We ran MACE-MPA-0 (machine-learned potential) on monoclinic SnGeSiN4 [Pm, no. 6] and found that its volume is 13.3 Å³ per atom.
We ran rSCAN on monoclinic Sn2SeTe [Cm, no. 8] and found that its volume is 30.6 Å³ per atom.
When orthorhombic MnVTi [Imma, no. 74] is calculated with DFT-PBE, the volume is 13.8 Å³ per atom.
When HgZn3S4 [P-4m2] (+2.4% biaxial strain in the (001) plane) is calculated with PBE+D3(BJ), the lowest optical phonon at the zone centre (negative if imaginary) is 34.88 cm⁻¹.
We ran DFT-PBEsol on δ2-MoN (+1% uniaxial strain along [0001]) and found that its volume is 9.9 Å³ per atom. As measured, unstrained MoN (P63mc) has a volume of 10.01 Å³/atom (diffraction).
When CuFeH4 [Cmmm] is calculated with DFT-PBE (remark: doubtful: it includes the strain energy of another functional's geometry), the energy of formation is 0.25 eV per atom.
We ran DFT-PBEsol on rhombohedral HfLi8O6 [R-3, no. 148] and found that its lattice constant a is 5.441 Å, its lattice constant c is 15.33 Å, its density is 4.181 g/cm³ and its mean distance to the nearest neighbour is 1.926 Å.
When HfSi2O6 [C222] (+1% uniaxial strain along [010]) is calculated with HSE06@PBE, the calculated band gap is 6.61 eV.